Calculated properties

With HSE, we obtain for tetragonal Ba2TiCuN [P4/mmm, no. 123] (remark: doubtful: it includes the strain energy of another functional's geometry) a formation energy of -0.27 eV/atom.

Calculations on monoclinic Rb3NaAuICl2 [Pm, no. 6] (sheared by +1.5% between the [100] and [010] axes) with DSH+SOC yield a theoretical smallest direct gap of 4.803 eV.

With r²SCAN, we obtain for trigonal InAu2ZnAl [P3m1, no. 156] a density of 10.37 g/cm³, a mean distance to the nearest neighbour of 2.597 Å, a lattice constant a of 4.424 Å, a lattice constant c of 5.680 Å and a mean distance from the In site to its 12 nearest neighbours of 3.012 Å.

With LDA, we obtain for trigonal Zr2C [P-3m1, no. 164] (lattice fixed to that of Ta2C) a density of states within about 0.2 eV of the Fermi level of 0.731 states/eV per atom and a mean Fermi velocity of 3.462 10⁵ m/s.

With r²SCAN, we obtain for Pt4Au [I4/m] a volume of 15.7 Å³/atom.

Calculations on rhombohedral RbKNb2O6 [R3m, no. 160] with GGA-PBEsol yield an electron effective mass of 0.77 m_e.

Calculations on Cu7Ag [Fm-3m] with HSE12s yield a density of states within about 0.2 eV of the Fermi level of 0.251 states/eV per atom.

Calculations on Mg2LaAs2 [P-3m1] with GGA-PBEsol yield a density of states within about 0.2 eV of the Fermi level of 0.375 states/eV per atom, a shear modulus (Hill average) of 38.86 GPa, a Young's modulus (Hill average) of 97.54 GPa, an elastic constant C11 of 112.3 GPa, an elastic constant C12 of 42.40 GPa and an elastic constant C13 of 45.42 GPa.

Calculations on Y2IrNi3 [R-3m] (on the lattice of Sc2IrNi3) with rSCAN yield a density of states within about 0.2 eV of the Fermi level of 0.804 states/eV per atom.

Calculations on Pb3Sn2Se4Te [R3m] (+6.75% shear strain between [0001] and [1-100]) with optB88-vdW yield an energy relative to the unstrained cell of 18.16 meV/atom and a shear stress of 2.833 GPa.

With r²SCAN, we obtain for tetragonal Ti2WAl [P4/mmm, no. 123] a resistivity from phonons at 300 K (in the basal plane) of 21.83 μΩ cm, a resistivity from phonons at 300 K (along c) of 36.20 μΩ cm, an electron-phonon coupling constant λ of 0.394 and an electrons' mean free path at 300 K of 5.739 nm.

Calculations on α′-CoFe (-2.4% (110) biaxial strain) with r²SCAN yield a volume of 11.0 Å³/atom. In experiments on unstrained CoFe (Pm-3m), the volume is 11.66 Å³/atom (diffraction).

With r²SCAN, we obtain for tetragonal MgLaZn2Cd [I-4m2, no. 119] (lattice fixed to that of MgLaZn2In) a resistivity times mean free path, ρλ (along c) of 13.87 10⁻¹⁶ Ω m².

With HSE, we obtain for tetragonal SbTe [I4/mmm, no. 139] a formation energy of 0.05 eV/atom.

Calculations on BaGeAs2O8 [C2/m] (-3% biaxial strain in the (001) plane, other dimensions held) with r²SCAN (remark: doubtful: two programs disagree under PBEsol) yield a mean distance to the nearest neighbour of 1.773 Å.

With MN15-L, we obtain for cubic CaAg5 [F-43m, no. 216] a density of states within about 0.2 eV of the Fermi level of 0.403 states/eV per atom.

Calculations on rhombohedral Ba2LaRuO6 [R-3, no. 148] (-1.5% (0001) biaxial strain) with HISS (remark: not the ground state) yield a volume of 15.2 Å³/atom. As measured, unstrained Ba2LaRuO6 (P-1) has a volume of 15.59 Å³/atom (diffraction).

With r²SCAN, we obtain for w-BN [P63mc, no. 186] a lowest optical phonon at the zone centre (negative if imaginary) of 485.8 cm⁻¹, a mean lattice thermal conductivity at 300 K of 655.2 W/(m K), a lattice thermal conductivity across the c axis at 300 K of 671.3 W/(m K), a lattice thermal conductivity along the c axis at 300 K of 623.2 W/(m K) and a mean lattice thermal conductivity at 300 K with a single isotope of each element of 1294 W/(m K). Experiment gives BN (cubic, F-43m) a thermal conductivity of 6 W/(cm K) (polycrystal). Experiment gives BN (hexagonal) a thermal conductivity of 3.9 W/(cm K) (polycrystal, in the basal plane, 298 K, compression-annealed pyrolytic, 2.18 g/cm3, 2 deg mosaic spread, steady-state heat flow). Experiment gives BN (hexagonal, P63/mmc) a thermal conductivity of 1.7 W/(m K) (polycrystal, along c, 298 K, pyrolytic BN, textured).

With HSE, we obtain for tetragonal Pb2Fe2OS2F2 [I4/mmm, no. 139] (P = 2 GPa) (remark: doubtful) a theoretical band gap of 1.48 eV.

With r²SCAN, we obtain for orthorhombic CaZn4Se4Te [Imm2, no. 44] (sheared by +1.5% between the [100] and [010] axes) an energy relative to the unstrained cell of 0.217 meV/atom and a shear stress of 0.178 GPa.

With PBEsol+SOC, we obtain for tetragonal CrPd4 [I4/m, no. 87] (remark: not the ground state) a density of states within about 0.2 eV of the Fermi level of 1.350 states/eV per atom, a largest spin moment on one atom of 2.974 μB and a largest orbital moment on one atom, in size of 0.040 μB.

With r²SCAN, we obtain for orthorhombic TiNb5 [Cmmm, no. 65] (P = 2.5 GPa) a lattice constant a of 4.620 Å, a lattice constant b of 13.88 Å, a lattice constant c of 3.289 Å, a density of 8.067 g/cm³, a mean distance to the nearest neighbour of 2.815 Å and a shortest distance from Ti to its first shell of neighbours of 2.835 Å.

Calculations on Au3Cu [Cmmm] with LDA yield a density of states within about 0.2 eV of the Fermi level of 0.276 states/eV per atom and a mean Fermi velocity of 12.40 10⁵ m/s.

With GGA-PBEsol, we obtain for orthorhombic Ti3Mn [Immm, no. 71] (P = 3 GPa) a density of states within about 0.2 eV of the Fermi level of 0.948 states/eV per atom and a mean Fermi velocity of 2.762 10⁵ m/s.

With EAM (force field), we obtain for orthorhombic TiNiPd2 [F222, no. 22] a volume of 14.8 Å³/atom.

Calculations on B8 AlP (P = 2 GPa) with HSE12s (remark: without LO-TO splitting) yield a highest zone-center phonon of 476 cm-1.

Calculations on cubic ZrGe [Fm-3m, no. 225] with HISS+SOC yield a density of states within about 0.2 eV of the Fermi level of 0.172 states/eV per atom and a mean Fermi velocity of 5.888 10⁵ m/s.

With r2SCAN+SOC, we obtain for tetragonal FrPb2F5 [I4/mmm, no. 139] a formation energy of -2.52 eV/atom.

Calculations on PtRh4Au4 [I4/mmm] with r²SCAN yield a volume of 15.7 Å³/atom.

With GGA-PBEsol, we obtain for tetragonal Cs2SiCl4Br2 [I4/mmm, no. 139] a shear modulus (Hill average) of 6.14 GPa, a Young's modulus (Hill average) of 15.54 GPa, an elastic constant C11 of 22.33 GPa, an elastic constant C12 of 5.58 GPa and an elastic constant C13 of 7.47 GPa.

With PET-OMat-S (machine-learned potential), we obtain for orthorhombic Ti6HfTa2In3 [Cmmm, no. 65] a formation energy of -0.11 eV/atom.

Calculations on trigonal Pb5SnS4Se2 [P-3m1, no. 164] (+1.2% (11-20) biaxial strain) with GGA-PBEsol yield a volume of 26.5 Å³/atom.